Computed values

We ran PBE+D3(BJ) on GaAlAsBi (R3m) and found that its computed band gap is 0.00 eV.
When orthorhombic ordered ZnSe0.5Te0.5 (Pmn2_1) is calculated with HSE06@PBE, the computed band gap is 1.74 eV. When ZnSe0.5Te0.5 (alloy, F-43m) is measured, the band gap is 2.3 eV.
When a (11-20) slab of trigonal ordered InP0.5Sb0.5 (P3m1) (slab thickness = 6.6 Å) is calculated with PBEsol, the computed band gap is 0.64 eV.
When orthorhombic Hg2PbSnS4 (Cmmm) is calculated with AM05, the computed band gap is 0.00 eV.
When a (11-20) slab of trigonal Ga2AlN3 (P3m1) (slab thickness = 7.9 Å) is calculated with PBE0@PBE, the computed band gap is 3.71 eV. Experimentally, Ga2AlN3 (alloy, P63mc) has a band gap of 4.09 eV (film, photoluminescence peak).
We ran r2SCAN on a (010) slab of monoclinic Sn2SiGe3 (Cm) (slab thickness 8.5 Å, H-passivated) and found that its computed band gap is 1.23 eV.
We ran GW (G₀W₀@PBEsol) on rhombohedral In2AlGaO6 (R3) and found that its computed band gap is 3.68 eV.
When monoclinic HfVSe4 (P2/m) is calculated with r2SCAN+rVV10, the computed band gap is 0.00 eV.
When a (110) slab of zinc-blende aluminum arsenide (slab thickness = 6.1 Å) is calculated with LDA, the computed band gap is 0.32 eV. As measured, bulk AlAs (F-43m) has a band gap of 2.16 eV.
When a (010) slab of orthorhombic ordered Sn0.5Ge0.5O2 (Cmmm) (slab thickness = 13.1 Å) is calculated with HSE06@PBE, the computed band gap is 2.52 eV.
When 3C-silicon carbide is calculated with HSE03, the computed band gap is 2.04 eV. In experiments on it, the band gap is 2.3 eV (3C, indirect).
We ran PBE+D3(BJ) on a two-dimensional (2D) nanosheet of monoclinic BiSb3Se2Te4 (Pm) (2L) and found that its computed band gap is 0.40 eV.
When a (100) slab of tetragonal yttrium oxyfluoride (slab thickness = 7.6 Å) is calculated with HSE06@PBE, the computed band gap is 5.46 eV. As measured, bulk YOF (R-3m) has a band gap of 7.2 eV (powder).
We ran PBEsol on a (100) slab of orthorhombic SnHfO4 (Cmmm) (slab thickness = 10.2 Å) and found that its computed band gap is 1.12 eV.
We ran r2SCAN on a (11-20) slab of hexagonal CoFe (P-6m2) (slab thickness = 6.1 Å) (remark: doubtful) and found that its computed band gap is 0.00 eV. Experimentally, bulk CoFe (phase not stated) has a band gap of 0 eV (metallic, no gap).
We ran HSE06@PBE on trigonal In3Al3SbP2As3 (P31m) and found that its computed band gap is 1.48 eV.
We ran PBEsol on a (001) slab of monoclinic PtPdTe4 (P2_1/c) (slab thickness = 9.8 Å) and found that its computed band gap is 0.00 eV.
When the (11-20) surface of Al2O3 (R3m) (7.5 Å film) is calculated with HSE06@PBE, the computed band gap is 5.04 eV. In the lab, bulk Al2O3 (phase not stated) shows a band gap of 8.8 eV.
When a (001) slab of monoclinic Al2Si2O7 (C2/c) (slab thickness = 8.8 Å) is calculated with PBE0@PBE, the computed band gap is 7.19 eV.
We ran PBE0@PBE on the (11-20) surface of Ga2AlPAs2 (P3m1) (8.0 Å film) and found that its computed band gap is 2.49 eV.
We ran PBE0 on tetragonal CuAgBr2 (P-4m2) and found that its computed band gap is 2.70 eV.
We ran HSEsol on a two-dimensional (2D) nanosheet of rhombohedral Sb2SeTe2 (R3m) (3L) and found that its computed band gap is 0.23 eV. Experimentally, bulk Sb2SeTe2 (alloy, R-3m) has a band gap of 0.38 eV (4.2 K, infrared transmission).
We ran PBE+D3(BJ) on a (11-20) slab of trigonal In2NP (P3m1) (slab thickness = 5.7 Å) and found that its computed band gap is 0.62 eV.
When a sheet of Ge2PBr (Pmn21) (2 layers) is calculated with PBE, the computed band gap is 1.19 eV.